Simulation summary

dioptase (CuSiO3·H2O) by r2SCAN => polycrystalline elastic modulus E 115 GPa, elastic stiffness c11 161 GPa, elastic stiffness c12 75.4 GPa, elastic stiffness c13 63.1 GPa, elastic stiffness c33 174 GPa, elastic stiffness c66 42.8 GPa
face-centered cubic rhodium by r2SCAN => polycrystalline elastic modulus E 408 GPa, ν_iso 0.259, elastic stiffness c11 445 GPa, elastic stiffness c12 200 GPa, elastic stiffness c13 200 GPa, elastic stiffness c33 445 GPa; vs measured: Young's modulus 379 GPa (fcc), Poisson's ratio 0.258, C11 413 GPa (fcc, 300 K), C12 193.5 GPa (single crystal, 300 K)
Cr (Im-3m) by r2SCAN => polycrystalline elastic modulus E 265 GPa, ν_iso 0.0822, elastic stiffness c11 304 GPa, elastic stiffness c12 6.6 GPa, elastic stiffness c13 6.6 GPa, elastic stiffness c33 304 GPa; vs measured: Young's modulus 279 GPa (300 K, bulk), Poisson's ratio 0.21 (bcc), C11 339.8 GPa (bcc, 298 K), C12 67.8 GPa (bcc, single crystal, 298 K)
Li2GeO3 (Cmc21) by r2SCAN => polycrystalline elastic modulus E 113 GPa, ν_iso 0.256, elastic stiffness c11 138 GPa, elastic stiffness c12 47.0 GPa, elastic stiffness c13 50.9 GPa, elastic stiffness c33 139 GPa
spinel tin nitride (Fd-3m, cubic) by r2SCAN => polycrystalline elastic modulus E 269 GPa, ν_iso 0.257, elastic stiffness c11 280 GPa, elastic stiffness c12 137 GPa, elastic stiffness c13 137 GPa, elastic stiffness c33 280 GPa
cubic CsPbCl3 (Pm-3m) by r2SCAN => polycrystalline elastic modulus E 27.5 GPa, elastic stiffness c11 57.5 GPa, elastic stiffness c12 8.3 GPa, elastic stiffness c13 8.3 GPa, elastic stiffness c33 57.5 GPa, elastic stiffness c44 5.4 GPa; vs measured: C44 5.04 GPa (by ultrasound)
tungsten tetraboride (P63/mmc, hexagonal) by r2SCAN => polycrystalline elastic modulus E 551 GPa, elastic stiffness c11 584 GPa, elastic stiffness c12 115 GPa, elastic stiffness c13 102 GPa, elastic stiffness c33 1018 GPa, elastic stiffness c44 173 GPa
manganese bismuth telluride (R-3m, rhombohedral) by r2SCAN => polycrystalline elastic modulus E 34.5 GPa, ν_iso 0.255, elastic stiffness c11 64.0 GPa, elastic stiffness c12 20.9 GPa, elastic stiffness c13 12.0 GPa, elastic stiffness c33 23.1 GPa